In the lab, RbAu (CsCl type, Pm-3m) shows a density of 6.78 g/cm³. Within r2SCAN+rVV10, rubidium auride (RbAu) [No. 225] is found to have a density of 5.85 g/cm³, an energy above competing phases of 111 meV/atom and a cohesive energy of 2.47 eV/atom. Within PBE, the lithium beryllium silicide Li2BeSi [No. 216] is found to have a volume of 11.8 Å³ per atom. Within PBE, zirconium titanate (ZrTiO4) [No. 141] is found to have a volume of 12.5 Å³ per atom. Within HSE06, Bi4Te3Se3 [No. 166] is found to have a calculated band gap of 0.66 eV. LiMnO2 [P21/c] (element: Mn) was studied in PBEsol+U+V (U and V by linear response), where its largest moment of an atom by PBEsol+U+V equals 3.42 μB. the strontium indium phosphide SrIn2P2 [No. 194] was studied in HSE06, where its magnetic moment equals 0.00 μB per atom. yttrium(III) telluride (Y2Te3) [No. 11] was studied in PBE, where its density equals 5.02 g/cm³, its energy above competing phases equals 59 meV/atom and its cohesive energy equals 4.51 eV/atom. Within r2SCAN, the iron aluminum oxide FeAl3O6 [No. 8] is found to have a calculated least direct gap of 1.86 eV. Within PBE, ZrTaW intermetallic [No. 74] is found to have a density of 12.95 g/cm³, a cohesive energy of 7.65 eV/atom and a states at Fermi level of 1.18 per eV per atom. NaBa2IrO6 [Fm-3m] was studied in r2SCAN, where its formation energy equals -1.98 eV per atom. Measurements on Co2SiO4 (Pnma) find a volume of 10.54 Å³/atom (diffraction). Within r2SCAN, cobalt orthosilicate (Co2SiO4) [No. 122] is found to have a volume of 11.3 Å³ per atom. the nickel ruthenium phosphide NiRuP [No. 62] was studied in r2SCAN, where its magnetic moment equals 0.05 μB per atom. As measured, InP (F-43m) has a volume of 25.27 Å³/atom (diffraction). Within r2SCAN, zinc-blende InP [F-43m] is found to have a volume of 25.8 Å³ per atom. the potassium palladium arsenide K2PdAs2 [No. 63] was studied in r2SCAN+rVV10, where its volume equals 27.4 Å³ per atom. HfZrRe4 [P-3m1] was studied in PBE, where its formation energy equals -0.38 eV per atom. Within r2SCAN+U, the lanthanum beryllium nickel oxide La2BeNiO6 [No. 225] is found to have a density of 7.04 g/cm³ and an energy above competing phases of 134 meV/atom.